Simulation summary

formula & space group & system & method & remark & result & measured \\
\hline
CaLa2Ir & R3m & at 6 GPa & r²SCAN & - & volume per atom 31.2 Å³/atom & - \\
hexagonal LaSiZn & #187 & under biaxial strain of +3% in the (0001) plane & PBEsol & without LO-TO splitting & highest-frequency Γ mode without LO–TO splitting 285 cm⁻¹ & - \\
cubic MoO$_6$Ra$_2$Y & #225 & - & r²SCAN-L & - & average DOS within approximately ±0.2 eV of the Fermi level 0.414 states/eV per atom & - \\
ZnHg5Te6 & I222 & - & PBEsol+D3(BJ) & - & average DOS within approximately ±0.4 eV of the Fermi level 0.091 states/eV per atom & - \\
Sc2CoNi5B4 & Cmmm & - & r²SCAN+rVV10 & - & average DOS within approximately ±0.4 eV of the Fermi level 0.461 states/eV per atom & - \\
rhombohedral F$_6$NiPt & #148 & under biaxial strain of -1.5% in the (10$\bar{1}$0) plane & PBEsol & - & lowest optical phonon frequency at Γ (imaginary shown as negative) 158.1 cm⁻¹ & - \\
tetragonal CuGeInS$_4$ & #82 & cell parameters taken from CuInSiS$_4$ & HSE06 & - & computed band gap E$_g$ 2.57 eV & - \\
monoclinic Ba$_2$CaPbS$_4$ & #10 & - & PBEsol & - & volume per atom 27.8 Å³/atom & - \\
trigonal Al$_2$C$_2$Ca & #164 & - & LDA & - & heat of formation -0.29 eV atom⁻¹ & - \\
tetragonal CaF$_2$ & #136 & - & r²SCAN+D4 & - & volume per atom 15.7 Å³/atom & CaF2 (Fm-3m): volume = 13.59 Å³/atom (298 K, diffraction) \\
monoclinic C$_2$CuN$_2$S$_2$ & #14 & - & HSE06+D3(BJ) & - & lowest optical phonon frequency at Γ (imaginary shown as negative) 27.27 cm⁻¹ & - \\
orthorhombic NO$_2$ScTi & #24 & - & HSE06 & - & computed lowest direct bandgap 2.950 eV & - \\
tetragonal Al$_2$Co$_3$Tl & #123 & cell parameters taken from Co$_3$GeAl$_2$ & SCAN & - & average DOS within approximately ±0.2 eV of the Fermi level 0.570 states/eV per atom & - \\
rhombohedral BiF$_6$Ga & #148 & - & r²SCAN & - & electron band mass 0.75 m_e & - \\
rhombohedral AuH$_2$Rb & #166 & - & PET-MAD-S 1.6 (machine-learned potential) & doubtful: it relaxed to a cell whose proportions differ from the given one's by over 8% & volume per atom 23.9 Å³/atom & - \\
antiperovskite Mn$_3$NZn & #221 & - & PBEsol+DMFT & - & largest paramagnetic-state d-shell local moment at long times 3.040 μ_B; maximum short-time (τ = 0) d-shell moment 3.320 μ_B & - \\
tetragonal HgPb$_2$S$_4$Zn & #111 & cell parameters taken from ZnCd$_2$HgS$_4$ & HSE06 & - & computed lowest direct bandgap 1.587 eV & - \\
monoclinic AsGa$_2$In$_2$P$_2$Sb & #3 & - & MACE-MPA-0 (machine-learned potential) & without LO-TO splitting & highest-frequency Γ mode without LO–TO splitting 307 cm⁻¹ & - \\
rhombohedral Te$_2$Zr & #166 & - & HISS+SOC & - & computed band gap E$_g$ 0.00 eV & - \\
rhombohedral CSi$_3$ & #160 & - & PBEsol & - & average DOS within approximately ±0.2 eV of the Fermi level 0.215 states/eV per atom & - \\
ScBr2Cl & P1 & - & HSE06+D3 & - & computed band gap E$_g$ 4.54 eV & - \\
tetragonal Ag$_4$Au & #87 & pressure: 10 GPa & PET-OMat-S (machine-learned potential) & - & lowest optical phonon frequency at Γ (imaginary shown as negative) 99.62 cm⁻¹ & - \\
rhombohedral BrCs & #160 & - & PET-OMAD-S (machine-learned potential) & - & θ$_D$^el 107.2 K & BrCs (CsCl structure, Pm-3m): Debye temperature = 149 K (298 K, from elastic constants) \\
rutile SnO2 & P42/mnm & +4.5% shear strain between [001] and [110] & HSE06 & - & computed band gap E$_g$ 2.77 eV & unstrained SnO2 (P42/mnm): band gap = 3.6 eV (bulk) \\